* YFeCo3B (space group P6/mmm), Al substituting for B, 1 in 6: r2SCAN+rVV10 density of states within about 0.4 eV of the Fermi level 0.686 states/eV per atom, spin polarisation near the Fermi level -44.81 %, net spin moment of the cell 33.53 μB, largest spin moment on one atom 2.952 μB
* WPt9Cu2 (space group P4/mmm), Ni substituting for Cu, 1 in 8: mBEEF (remark: doubtful: the run may have ended in a false, metastable or unconverged electronic or spin state) density of states within about 0.4 eV of the Fermi level 0.935 states/eV per atom, spin polarisation near the Fermi level -0.45 %, net spin moment of the cell 0.222 μB, largest spin moment on one atom 0.039 μB
* CuInHfO4 (space group No. 26): HSE06 density of states within about 0.4 eV of the Fermi level 0.118 states/eV per atom
* La2AgSi3 (space group No. 187), neutral O interstitial, simulation box of 24 atoms: vdW-DF-cx density of states within about 0.4 eV of the Fermi level 0.506 states/eV per atom
* MoSi2-type Cr2Al, Ni on the Al site, 11.1% Ni-doped: r2SCAN+rVV10 density of states within about 0.4 eV of the Fermi level 0.771 states/eV per atom
* Ca3Pd2Au7 (space group C2/m), Zr substituting for Ca (20-fold site), 1 in 9: r2SCAN+SOC density of states within about 0.4 eV of the Fermi level 0.445 states/eV per atom
* CrB-type yttrium monosilicide (space group No. 63), Pt on the Y site, 12.5% Pt-doped: r2SCAN density of states within about 0.4 eV of the Fermi level 0.471 states/eV per atom
* CaMgLa4Se5S (space group No. 6): PBEsol density of states within about 0.4 eV of the Fermi level 0.400 states/eV per atom, energy of mixing from CaMgLa4S6 and CaMgLa4Se6 in the P2/m structure 14.19 meV/atom
* InBi (space group P-6m2): HSE06 (remark: doubtful: the cells may differ in a second way, such as a distortion that only some of them made, so their differences needn't come from the stated change) density of states within about 0.4 eV of the Fermi level 0.471 states/eV per atom
* Pt3Al (space group I4/mcm), Pd substituting for Al, 1 in 8: HSE06 density of states within about 0.4 eV of the Fermi level 0.570 states/eV per atom
* FeAlGe (space group I4mm), neutral Ge-on-Fe antisite, 27-atom cell: r2SCAN density of states within about 0.4 eV of the Fermi level 0.207 states/eV per atom, spin polarisation near the Fermi level 46.70 %, net spin moment of the cell 10.49 μB, largest spin moment on one atom 1.579 μB
* cubic Laves phase HfMo2: rMS-RPBEl density of states within about 0.4 eV of the Fermi level 0.571 states/eV per atom
* Ni7Al3 (space group C2/m), neutral Al-on-Ni antisite (site 2 of 4), 30-atom cell: r2SCAN density of states within about 0.4 eV of the Fermi level 0.623 states/eV per atom
* Al5N4As (space group No. 8), neutral Al vacancy defect (next to 4 N), simulation box of 30 atoms: LDA density of states within about 0.4 eV of the Fermi level 0.179 states/eV per atom
* AuAg2Sn2 (space group No. 107): PBEsol density of states within about 0.4 eV of the Fermi level 0.364 states/eV per atom
* CrB-type manganese monoboride, Sc on the Mn site, 1-in-12 replacement: HSE12s (remark: doubtful: it relaxed to a cell whose proportions differ from the given one's by over 8%) density of states within about 0.4 eV of the Fermi level 0.218 states/eV per atom, spin polarisation near the Fermi level -8.80 %, net spin moment of the cell 44.62 μB, largest spin moment on one atom 4.193 μB
* Nb3WS8 (space group No. 8), Sc on the Nb site (site 3 of 3), 1-in-12 replacement: SG4 density of states within about 0.4 eV of the Fermi level 0.501 states/eV per atom
* BaMgPdZn (space group No. 160): AM05 density of states within about 0.4 eV of the Fermi level 0.563 states/eV per atom
* IrPt3Sb8 (space group No. 148), Bi on the Sb site (next to 3 Pt and 1 Sb), 12.5% Bi-doped: HSE06 (remark: doubtful) density of states within about 0.4 eV of the Fermi level 0.340 states/eV per atom
* LaNi8P2 (space group C2/m), neutral Ni vacancy (next to 9 Ni and 1 P), 33-atom cell: r2SCAN density of states within about 0.4 eV of the Fermi level 0.720 states/eV per atom
* Hf2Ti2N3 (space group No. 2), neutral N vacancy defect (next to 3 Hf and 3 Ti), simulation box of 35 atoms: r2SCAN density of states within about 0.4 eV of the Fermi level 0.409 states/eV per atom
* Zr2Ni3 (space group No. 64): LDA density of states within about 0.4 eV of the Fermi level 1.029 states/eV per atom
* Ru4IrCo5 (space group P3m1): PBEsol density of states within about 0.4 eV of the Fermi level 1.018 states/eV per atom, spin polarisation near the Fermi level -21.50 %, shear modulus (Hill average) 147.7 GPa, Young's modulus (Hill average) 377.2 GPa, elastic constant C11 514.0 GPa, elastic constant C12 189.2 GPa
* ordered TiTaGe0.5Si0.5 (space group No. 99): OFR2 density of states within about 0.4 eV of the Fermi level 0.610 states/eV per atom
* Sc3ZrGe2C2 (space group No. 156), Hf on the Sc site (site 1 of 3), 1-in-12 replacement: SOGGA11 density of states within about 0.4 eV of the Fermi level 0.272 states/eV per atom
* Hf2Zr7 (space group No. 189): HSE06 density of states within about 0.4 eV of the Fermi level 0.808 states/eV per atom
* NbV3O8 (space group No. 8), Fe on the vanadium site (site 2 of 3), 16.7% Fe-doped: r2SCAN density of states within about 0.4 eV of the Fermi level 0.247 states/eV per atom, spin polarisation near the Fermi level 34.74 %, net spin moment of the cell 10.45 μB, largest spin moment on one atom 3.821 μB
* V3Fe (space group No. 223), Mn on the Fe site, 1-in-8 replacement: LDA density of states within about 0.4 eV of the Fermi level 0.909 states/eV per atom
* LaCe3Co2Ni2N2 (space group No. 69): PBEsol density of states within about 0.4 eV of the Fermi level 2.400 states/eV per atom, spin polarisation near the Fermi level 20.86 %, largest spin moment on one atom 0.500 μB, energy of mixing from La2CoNiN and Ce2CoNiN in the P4/mmm structure 14.52 meV/atom
* BaAuIn3 (space group No. 107), neutral In vacancy defect (5-fold site), simulation box of 25 atoms: PBEsol density of states within about 0.4 eV of the Fermi level 0.484 states/eV per atom
* NbVAl2 (space group P4/mmm): r2SCAN density of states within about 0.4 eV of the Fermi level 0.618 states/eV per atom
* awaruite (Ni3Fe): r2SCAN density of states within about 0.4 eV of the Fermi level 0.546 states/eV per atom, spin polarisation near the Fermi level -55.21 %, largest spin moment on one atom 3.304 μB; vs measured: ordered moment = 2.97 μB (for Fe, neutron diffraction)